DFT results

According to GGA-PBE, ceria (ceric oxide) (Fm-3m, cubic) has a computed band gap of 1.86 eV. In the lab, CeO2 (Fm-3m) shows a band gap of 3.2 eV (fluorite, single crystal, UV-visible absorption).

At the GGA-PBEsol level, the (100) surface of Li₂VAlO₄ (Pmmn, orthorhombic) (d_slab = 6.0 Å) shows an ionization energy of 2.60 eV.

At the GGA-PBEsol level, a thin film exposing the (010) face of gallium sesquiselenide (Ga₂Se₃) (thickness ~12 Å, S replacing the outermost Se atoms) shows an average nearest-neighbor distance ⟨d_NN⟩ of 2.346 angstrom, a thickness between the outermost atoms of 9.815 angstrom and a distance from a substituted site to the nearest host atom in the film of 2.209 angstrom.

At the r²SCAN level, the (100) surface of In₄GaAs₅ (Imm2, orthorhombic) (d_slab = 8.6 Å) (remark: doubtful: it includes the strain energy of another functional's geometry) shows an E_surf of 0.57 J/m^2.

At the GGA-PBE level, a thin film exposing the (101) face of titanium(II) hydride (TiH₂) (thickness ~8 Å, Cl replacing the outermost H atoms) shows a workfunction of 3.82 eV.

According to GGA-PBEsol, the (110) surface of rock-salt InN (Fm-3m) (11.5 Å film) has a workfunction of 4.48 eV.

According to PET-OMat-S+D3(BJ) (machine-learned potential), zirconium pentatelluride (ZrTe₅) (Cmcm, orthorhombic) has a heat of formation of -0.48 eV per atom.

According to GGA-PBE, the (100) surface of CoNiSi₂ (Pmn2₁, orthorhombic) (d_slab = 6.3 Å) has a workfunction of 4.72 eV.

According to rVV10, a sheet of C (R-3m) (4 layers) has an average nearest-neighbor distance ⟨d_NN⟩ of 1.426 angstrom, a thickness between the outermost atoms of 10.57 angstrom and an avg. interlayer spacing of 3.525 angstrom.

At the GGA-PBE level, an atomically thin sheet of alpha-germanium(II) selenide (Pnma, orthorhombic) (1-layer-thick film) shows a computed band gap of 1.11 eV. Experimentally, GeSe (Pnma) has a band gap of 1.26 eV (nanostructure, 4 layers, diffuse reflectance).

At the r²SCAN level, RhPt (P4/mmm, tetragonal) shows an atomic volume of 14.5 Å^3/atom.

At the GGA-PBEsol level, a neutral H interstitial in 2H-aluminum monophosphide (cell size N_atoms = 36) shows a computed widest gap in the density of states around E_F of 1.733 eV and a computed energy separation between the highest filled and lowest empty states of 0.000 eV. As measured, undoped AlP (F-43m) has a band gap of 2.45 eV (300 K, indirect absorption edge).

According to rev-vdW-DF2, an atomically thin sheet of WMoSe₄ (Pmma, orthorhombic) (1-layer-thick film) has an E_vac − E_CBM of 3.93 eV.

At the PET-MAD-S 1.6 (machine-learned potential) level, ZnInAlS₄ (R3m, rhombohedral) shows a bulk modulus K of 81 GPa.

According to GGA-PBE, the (11-20) surface of Pb₃Si₅ (R3m, rhombohedral) (d_slab = 6.4 Å) has a DOS near E_F (about ±0.2 eV) of 0.198 states/eV per atom.

According to RPBE, the (10-10) surface of CoCu (P-3m1, trigonal) (d_slab = 8.7 Å) has a workfunction of 4.47 eV.

According to MACE-MPA-0 (machine-learned potential), a neutral Pt-on-In antisite defect in PtInGa (F-43m, cubic) (vs. pure elements, 24 atoms/cell) has a defect formation energy of 0.79 eV.

According to LDA, a sheet of Mo2SSe3 (Cm) (3 layers) (remark: doubtful) has an ionization energy of 4.85 eV.

According to GGA-PBE, the (110) surface of LiCuO (I4/mmm, tetragonal) (d_slab = 12.0 Å) has an E_vac − E_CBM of 2.34 eV.

According to GGA-PBE, the (10-11) surface of ilmenite-type nickel titanium trioxide (d_slab = 8.4 Å) has an average nearest-neighbor distance ⟨d_NN⟩ of 1.868 angstrom, a z_max − z_min of the slab's atomic positions of 7.790 angstrom and a minimum nearest-neighbour distance of 1.757 angstrom.

According to SevenNet-0 (machine-learned potential), the (010) surface of TaTiO₄ (Cmmm, orthorhombic) (d_slab = 3.4 Å) has an E_surf of 0.79 J/m^2.

At the HSE03 level, In4Se3S (P3m1) shows a computed widest gap in the density of states around E_F of 0.978 eV and a computed energy separation between the highest filled and lowest empty states of 0.978 eV.

According to GGA-PBE, the (10-10) surface of AuCuGe2 (P-3m1) (3.4 Å film) (remark: doubtful) has a DOS near E_F (about ±0.2 eV) of 0.466 states/eV per atom.

At the r²SCAN level, the (11-20) surface of TaNbCN (P3m1, trigonal) (d_slab = 9.0 Å) shows a DOS near E_F (about ±0.2 eV) of 0.522 states/eV per atom.

At the MACE-MPA-0 (machine-learned potential) level, the (110) surface of gamma-TiCu (P4/nmm) (8.8 Å film) shows an E_surf of 1.67 J/m^2.

At the HSEsol level, the (11-20) surface of MgZnO2 (R3m) (9.8 Å film) shows a computed band gap of 3.39 eV. In the lab, Mg0.5Zn0.5O (alloy) shows a band gap of 4.5 eV (film).

At the HSE03 level, the (010) surface of yttrium hafnate (Y₂Hf₂O₇) (C2/m, monoclinic) (d_slab = 9.4 Å) shows a computed lowest direct bandgap of 4.889 eV.

At the r²SCAN level, Zn substituting for Al in In3AlP4 (R3m) (1 in 4) (remark: doubtful: it includes the strain energy of another functional's geometry) shows a substitution energy E_sub of 1.51 eV.

At the GGA-PBEsol level, the (100) surface of Nb2Mo3 (C2/m) (13.1 Å film) shows a workfunction of 3.74 eV.

At the GGA-PBEsol level, Ta₄BC (I422, tetragonal) shows an atomic volume of 13.0 Å^3/atom.

At the PET-OMAD-S (machine-learned potential) level, the (010) surface of In₄Sn (C2/m, monoclinic) (d_slab = 7.1 Å) shows an E_surf of 0.45 J/m^2.

At the GGA-PBE level, the (001) surface of ScGaO₃ (C2/m, monoclinic) (d_slab = 5.9 Å) shows an ionization energy of 6.58 eV.